Computed values

| crystal | space group | system | experiment | functional | result |
|---|---|---|---|---|---|
| Na2InGaS4 | I-4, no. 82 | lattice parameters set to Na2InGaSe4 values | - | HSE06 | theoretical minimum direct energy gap 2.935 eV |
| ordered In0.75Ga0.25As | R3m, no. 160 | - | In0.75Ga0.25As (alloy, F-43m): band gap = 0.57 eV (12 K, band-to-band photoluminescence peak) | HSE06 | theoretical minimum direct energy gap 0.297 eV |
| BaSrCa2O2Te2 | P3m1, no. 156 | - | - | r2SCAN | theoretical minimum direct energy gap 2.357 eV |
| Ga2BiSbO8 | Cmmm, no. 65 | - | - | HSE06 | theoretical minimum direct energy gap 1.632 eV |
| ordered In0.2Al0.8N | R-3m, no. 166 | - | In0.2Al0.8N (alloy, P63mc): band gap = 4.44 eV (film, in the basal plane, 300 K, spectroscopic ellipsometry) | LAK | theoretical minimum direct energy gap 4.156 eV |
| Li2ScO6I | R-3 | at 8 GPa | - | HSE06 | theoretical minimum direct energy gap 5.154 eV |
| InBr2 (indium dibromide) | C2/m, no. 12 | - | - | GLLB-SC | theoretical minimum direct energy gap 3.686 eV |
| ordered AlAs0.8Sb0.2 | I-4m2, no. 119 | uniaxial [001] strain of +1%, laterally clamped | - | rSCAN | theoretical minimum direct energy gap 1.523 eV |
| CaBeGe | F-43m, no. 216 | - | - | HSE06 | theoretical minimum direct energy gap 2.031 eV; directionally averaged hole effective mass (harmonic mean) 0.345 m_0 |
| B5Bi2As2Sb | R3m, no. 160 | under biaxial strain of +2% in the (0001) plane, other dimensions fixed | - | B1WC | theoretical minimum direct energy gap 1.002 eV |
| Ba2SrW2O9 | R-3m, no. 166 | sheared by +1.12% between the [1-100] and [0001] axes | - | BLYP | theoretical minimum direct energy gap 2.474 eV |
| BaSiP2O8 | C2/m, no. 12 | at p = 1.5 GPa | - | PBEsol | theoretical minimum direct energy gap 5.684 eV |
| BeZn3S4 | P-43m, no. 215 | uniaxial [001] strain of +1.6%, laterally clamped | - | HSEsol | theoretical minimum direct energy gap 3.776 eV |
| ilmenite-type SnTiO3 | R-3 | - | - | HSE06 | theoretical minimum direct energy gap 2.797 eV |
| MgCu2In2S5 | Cm | +4.5% biaxial strain in the (010) plane | - | HSE03 | theoretical minimum direct energy gap 0.787 eV; strain-induced change in total energy 30.14 meV per atom; average in-plane normal stress (+ tensile, − compressive) 4.677 GPa |
| LiSb3O4Cl2 | Amm2, no. 38 | +1% biaxial strain parallel to (100) | - | r2SCAN | theoretical minimum direct energy gap 2.973 eV |